1. Mg2GdLi in I4/mmm, tetragonal: HSE06 theoretical band-gap energy 0.0 eV
2. C10H5F5Fe in P21/m, at 3 GPa: r²SCAN+rVV10 theoretical E_g (direct) 3.140 eV
3. Ba3Bi2O7 in I4/mmm: SCAN+rVV10 theoretical band-gap energy 0.0 eV
4. Sn4PbSi3 in Amm2, orthorhombic: HSE06 electronic DOS in a window of about ±0.2 eV centered on the Fermi energy 0.025 states/eV per atom
5. Sr2TiPtO6 in I4/m: HSE06 mean atomic volume 12 Å3/atom
6. Li3In2 in R-3m, rhombohedral, +1% equibiaxial strain in (0001): PBEsol+D3(BJ) electronic DOS in a window of about ±0.2 eV centered on the Fermi energy 0.216 states/eV per atom
7. Mg3TeSe2 in Immm, orthorhombic, +1% equibiaxial strain in (010): GLLB-SC hole effective mass m_h* harmonically averaged over directions 0.547 m0
8. LaPdPtGe2 in C2, monoclinic: PBEsol electronic DOS in a window of about ±0.4 eV centered on the Fermi energy 0.617 states/eV per atom
9. SrAsH in R3m, rhombohedral, +0.75% equibiaxial strain in (0001): r²SCAN+rVV10 mean atomic volume 22 Å3/atom
10. Mn3WO6 in R-3, -0.5% uniaxial strain along [11-20]: LDA (remark: not the ground state) maximum local spin moment 4.256 μ_B [measured: unstrained Mn3WO6 (Ni3TeO6-type, R3): ordered moment 4.2 μB (for Mn, 5 K, neutron powder diffraction)]
11. ordered Ag2Al0.5Ga0.5 in Pmc21, orthorhombic: r²SCAN+SOC (remark: doubtful: it includes the strain energy of another functional's geometry) E_f 0.0 eV/atom
12. Nb8Fe in Fmmm, orthorhombic, at 4 GPa: PBEsol mean atomic volume 16 Å3/atom
13. L12 TaIr3 in Pm-3m: r²SCAN E_f -0.7 eV/atom
14. LiLa2TaO6 in P21/c, monoclinic, at 3 GPa: r²SCAN+D3(BJ)-ATM theoretical band-gap energy 4.4 eV
15. NiPt3Si8 in Pm-3m, cubic, biaxially strained by +2.4% in the (110) plane, cell otherwise fixed: r²SCAN electronic DOS in a window of about ±0.4 eV centered on the Fermi energy 0.295 states/eV per atom, mean in-plane stress σ_∥ (positive = tensile) 7.284 GPa
16. Ca6Sc2O in Fm-3m, cubic: PBEsol electronic DOS in a window of about ±0.2 eV centered on the Fermi energy 1.860 states/eV per atom
17. Cd4Zn3S6Se in R3m, rhombohedral: OFR2 theoretical E_g (direct) 0.821 eV
18. V6AlGa in P-4m2, -1% biaxial strain in the (001) plane: PET-OMat-S (machine-learned potential) mean atomic volume 14 Å3/atom
19. ordered Cs1.5Na1.5As in P3m1, trigonal: MACE-MPA-0 (machine-learned potential) mean atomic volume 41 Å3/atom
20. BeCN2 in I-42d, +1.5% biaxial strain in the (001) plane: GLLB-SC (remark: doubtful: the differences between the cells may be largely numerical noise or rounding) hole effective mass m_h* harmonically averaged over directions 1.803 m0
21. SrPd4O8 in R-3m, rhombohedral: PBEsol mean atomic volume 15 Å3/atom
22. Lu2ScAlO6 in C2/m: DD-r²SCANH theoretical band-gap energy 6.6 eV
23. AsOF in Cc, monoclinic, +1% equibiaxial strain in (100): TASK hole effective mass m_h* harmonically averaged over directions 1.800 m0
24. FePt2Ga in P4/mmm, tetragonal: PET-OMat-S (machine-learned potential) elastic stiffness c44 60.07 GPa, Poisson's ratio from the Hill-averaged bulk and shear moduli 0.316, longitudinal acoustic velocity (polycrystalline average) 3.804 km s⁻¹, transverse sound velocity v_t of the polycrystalline aggregate 1.975 km s⁻¹, Debye temperature from elastic constants 269.7 K